According to r²SCAN+rVV10, SrThP2 [I41/amd] has a heat of formation of -1.59 eV/atom.

According to r²SCAN+rVV10, (ClF2)(AsF6) [C2/c, monoclinic] has a heat of formation of -1.70 eV/atom.

At the r²SCAN level, Sr5In2Se6 [R-3m, rhombohedral] shows a heat of formation of -1.91 eV/atom.

At the r²SCAN+rVV10 level, TiRuAs [P-62m, hexagonal] shows a heat of formation of -0.79 eV/atom.

According to r²SCAN, SnSF [P213] has a heat of formation of -1.21 eV/atom.

According to r²SCAN, Y6TaO12 [R-3, rhombohedral] has a heat of formation of -3.65 eV/atom.

According to r²SCAN+U, La2CoMnO6 [P21/c, monoclinic] has a heat of formation of -2.85 eV/atom.

According to r²SCAN, GaO(OH) [Pmn21] has a heat of formation of -1.56 eV/atom. In experiments on GaO(OH) (Pnma), the formation enthalpy is -705.1 kJ/mol (powder, from solubility measurements and heat-capacity entropy).

At the r²SCAN level, Ba3GaO5 [I4/mcm, tetragonal] shows a heat of formation of -2.52 eV/atom.

According to r²SCAN, TlInS2 [P63/mmc] has a heat of formation of -0.70 eV/atom.

At the optB86b-vdW level, RhPt2 [P-3m1] shows a heat of formation of 0.00 eV/atom.

According to r²SCAN+rVV10, Pr6OsTe2 [P-62m, hexagonal] has a heat of formation of -0.80 eV/atom.

At the r²SCAN+rVV10 level, GeSbSe [Pnna, orthorhombic] shows a heat of formation of -0.15 eV/atom.

At the r²SCAN+U level, TaW3O12(NO2) [C2, monoclinic] shows a heat of formation of -1.98 eV/atom.

According to r²SCAN, Hf2MoC3 [P-3m1] has a heat of formation of -0.71 eV/atom.

According to vdW-DF3-opt2, Na4Bi3 [I4/mmm] has a heat of formation of -0.28 eV/atom.

According to r²SCAN, Al6WO12 [R-3, rhombohedral] has a heat of formation of -3.08 eV/atom.

At the r²SCAN level, Ga2GeO5 [P-1, triclinic] shows a heat of formation of -1.97 eV/atom.

According to r²SCAN, YbHfCo4 [F-43m, cubic] has a heat of formation of -0.13 eV/atom.

At the r²SCAN level, Ti3Ta4 [P6/mmm, hexagonal] shows a heat of formation of 0.15 eV/atom.

According to r²SCAN+D4, TmOBr [R-3m] has a heat of formation of -3.31 eV/atom.

At the r²SCAN+U level, graftonite Fe3(PO4)2 [P21/c] shows a heat of formation of -2.14 eV/atom.

According to HSEsol, spinel CaIn2S4 has a heat of formation of -1.11 eV/atom.

At the r²SCAN level, Sc3Hf4Ir4Pt3Sb7 [Imm2] shows a heat of formation of -1.15 eV/atom.